DFT results

- Na2ThP2 (P-3m1), (10-11) surface, 10.1 Å film: hybrid DFT (HSE06) surface energy σ 0.52 J/m²
- Lu2SiO5 (P21/c), Mn substituting for Si, 1 in 4: hybrid DFT (HSE06) calculated largest Eg near the Fermi energy 2.848 eV, calculated electronic gap between occupied and empty levels 2.848 eV, net spin magnetisation per cell 3 μB, maximum site-projected spin moment 2.482 μB [experiment: undoped Lu2SiO5 (C2/c): optical gap 6.6 eV (8 K)]
- Sn3Sr5 (No. 69), neutral hydrogen interstitial defect, Sn-rich environment, 32 atoms per supercell: DFT (LDA) (remark: doubtful: it includes the strain energy of another functional's geometry) formation enthalpy -0.99 eV
- AgEuP (No. 194), neutral missing phosphorus atom, 24-atom cell, μi = μi(pure element): DFT (PBEsol) formation enthalpy 3.03 eV
- AlSCl (No. 156), 2D form, 1L nanosheet: DFT (LDA) (remark: doubtful) E_vac − E_CBM 4.50 eV
- WMo2TaSe8 (No. 25): DFT (LDA) calculated band gap 0.00 eV
- RuCs2F2Br4 (No. 139): DFT (r2SCAN) net spin moment 0.22 Bohr magnetons per atom
- ordered InTe0.25Se0.375S0.375 (No. 8): SevenNet-l3i5+D3(BJ) (machine-learned potential) bulk modulus K 25 GPa
- CuMgBaAs2 (No. 119): DFT (r2SCAN) a 4.217 Å, lattice constant c 12.97 Å
- (010)-oriented FeSeS surface (No. 14), slab thickness = 8.3 Å: DFT (r2SCAN) surface energy σ 1.23 J/m²
- AuSc3O6 (No. 2): DFT (PBEsol) (remark: without LO-TO splitting) top zone-centre optical mode 676 cm⁻¹
- Rh6WMg (No. 123), neutral missing rhodium atom (site 1 of 2), 32-atom supercell: DFT (r2SCAN) N(E) within ~0.4 eV of EF 0.833 states/eV per atom
- L12 AlFe3 (No. 221): DFT (r2SCAN) N(E) within ~0.4 eV of EF 0.449 states/eV per atom, spin polarisation near the Fermi level -46.02 %, arithmetic mean of the Voigt and Reuss shear moduli 45.95 GPa, polycrystalline Young's modulus (Hill) 126.4 GPa, c11 173.6 GPa, c12 167.6 GPa [experiment: AlFe3 (Fm-3m): Young's modulus 141 GPa]
- (110)-oriented PbAg2Br4 surface (No. 12), slab thickness = 8.5 Å: hybrid DFT (HSE06) calculated smallest valence-to-conduction band gap at the same k-point 3.873 eV
- Pt2La3 (No. 148), neutral platinum antisite on the lanthanum site (14-fold site), 30-atom supercell: DFT (PBEsol) N(E) within ~0.4 eV of EF 0.854 states/eV per atom
- BaRhZn2 (R3m): DFT (r2SCAN) (remark: without LO-TO splitting) top zone-centre optical mode 216 cm⁻¹
- rhombohedral perovskite CuLaO3, arsenic on the copper site, 1-in-8 replacement: r²SCAN+SOC (remark: doubtful: it includes the strain energy of another functional's geometry) ΔE_sub -3.17 eV
- Bi2S2Te (No. 166): rVV10 volume per atom 29.7 Å^3/atom
- BiCu4Mg (No. 216), platinum on the copper site, 1-in-16 replacement: DFT (PBEsol) ΔE_sub -0.84 eV
- Cu8YMg3 (No. 1): MS-B86bl N(E) within ~0.4 eV of EF 0.451 states/eV per atom
- ordered Ta0.6Nb0.4W (No. 10): optPBE-vdW (remark: doubtful) N(E) within ~0.2 eV of EF 0.661 states/eV per atom
- SnS2 (No. 227), iron on the tin site, doped with 25% iron: DFT (r2SCAN) net spin magnetisation per cell 2 μB, maximum site-projected spin moment 2.065 μB
- (100)-oriented ordered CdS0.5Se0.5 surface (No. 59), slab thickness = 9.7 Å: hybrid DFT (HSE06) (remark: doubtful: it includes the strain energy of another functional's geometry) surface energy σ 0.63 J/m²
- MgCdSe2 (R-3m), (11-20) surface, 7.9 Å film: DFT (LDA) calculated band gap 0.45 eV